Calculations on Zn$_4$S$_2$SeTe (space group Pm) (uniaxial [100] strain of +1.6%, laterally clamped) with DFT (PBEsol) (remark: doubtful) yield a low-frequency dielectric constant of 10.3. Calculations on KAlSeS (space group C2) with DFT (PBEsol) yield an effective mass of electrons of 0.34 m_0. With PET-OMat-S (machine-learned potential), we obtain for zinc dioxide (space group Pa$\bar{3}$) (+1% biaxial strain parallel to (001)) a lowest optical phonon frequency at Γ (imaginary shown as negative) of 116.3 1/cm. Calculations on Nb$_6$IrPt (space group Pm$\bar{3}$) with SCAN+rVV10 yield an average DOS within approximately ±0.4 eV of the Fermi level of 0.811 states/eV per atom and a formation energy referenced to the Pm$\bar{3}$n phases of Nb$_3$Pt and Nb$_3$Ir of -2.762 meV per atom. With HSEsol, we obtain for NaKO (space group R3m) a calculated band gap E$_g$ of 2.79 eV. Calculations on strontium hafnium oxide (space group Cmcm) with DFT (r2SCAN) yield a low-frequency dielectric constant of 35.9. As measured, SrHfO3 (orthorhombic perovskite, Pnma) has a static permittivity of 26.2 (300 K, parallel-plate capacitance). With hybrid DFT (HSE06), we obtain for Sn$_4$Ge$_7$Si (space group P3m1) (-3% biaxial (0001) strain at constant perpendicular cell length) (remark: doubtful) an average DOS within approximately ±0.4 eV of the Fermi level of 0.123 states/eV per atom and an E(ε) − E(0) of 22.54 meV per atom. With DFT (PBEsol), we obtain for ZrRuAl (space group P-62m) (remark: without LO-TO splitting) a highest-frequency Γ mode without LO–TO splitting of 349 1/cm. Calculations on Ga2Al2P3N (space group R3m) with GFN1-xTB (tight binding) yield a cell volume per atom of 19.7 Å³/atom. With hybrid DFT (HSE06), we obtain for L12 PdCu$_3$ (space group Pm$\bar{3}$m) (at a pressure of 1.5 GPa) an average DOS within approximately ±0.2 eV of the Fermi level of 0.279 states/eV per atom and an avg. Fermi velocity v$_F$ of 9.264 10⁵ m/s. With hybrid DFT (HSE06), we obtain for TiPtAg (space group I4mm) a formation enthalpy of -0.59 eV/atom. With PBEsol+D3(BJ), we obtain for 2H-silver aluminum oxide (uniaxial strain ε = +2% along [0001]) a cell volume per atom of 10.9 Å³/atom. In experiments on unstrained AgAlO2 (P63/mmc), the volume is 11.09 Å³/atom (diffraction). Calculations on Mg$_2$Zn$_3$CdSe$_4$Te$_2$ (space group P1) with DFT (r2SCAN) yield an effective mass of electrons of 0.15 m_0. With DFT (PBEsol), we obtain for CuHg$_2$AlSeS$_3$ (space group Cm) a formation enthalpy of -0.47 eV/atom. With PET-OMat-S (machine-learned potential), we obtain for yavapaiite-type BaHfP$_2$O$_8$ (uniaxial strain ε = -1.5% along [001]) an E(ε) − E(0) of 0.938 meV per atom and a stress along the uniaxial loading direction (positive for tension) of -1.266 GPa. Calculations on SO2 (space group Aea2) with vdW-DF3-opt2 yield a cell volume per atom of 17.0 Å³/atom. Measurements on it find a volume of 18.45 Å³/atom (143 K, diffraction).